Compound; Symmetry; System; Method; Remark; Atomic volume [A^3/atom]; experimental value
SrMg2Pd; Cmcm; -; DFT-r2SCAN; -; 25.4; -
ZrPdGe; P-6m2; -; DFT-r2SCAN; -; 17.2; -
CsTlRuBr6; I-4m2; -; DFT-r2SCAN; -; 32.2; -
hexagonal CsYbS₂; P6₃/mmc; -; DFT-r2SCAN; -; 27.9; -
tetragonal RbKSc₂Sb₂O; I4mm; -; DFT-PBEsol; -; 26.3; -
MoO3; P63; -; PET-OMAD-S (machine-learned potential); -; 12.1; MoO3 (Pnma): volume = 12.68 Å³/atom (diffraction)
FeN3O3Br; P63mc; -; rVV10; -; 17.5; -
orthorhombic Co₃In₂B₂; Cmmm; -; DFT-HSE06; doubtful; 12.1; -
monoclinic MgVS₂; C2/m; -; DFT-PBEsol; -; 16.0; -
rhombohedral P; R-3m; -1.2% uniaxial deformation along [0001]; PET-OMAD-S+D3(BJ) (machine-learned potential); -; 19.1; unstrained P (Cmce): volume = 19.03 Å³/atom (293 K, diffraction)
Pt2Pd3Cu; P4/mmm; -; r²SCAN+D3(BJ)-ATM; -; 14.3; -
α-NiMoO4; C2/m; +2.4% biaxial strain in the (001) plane; DFT-PBEsol; -; 12.2; -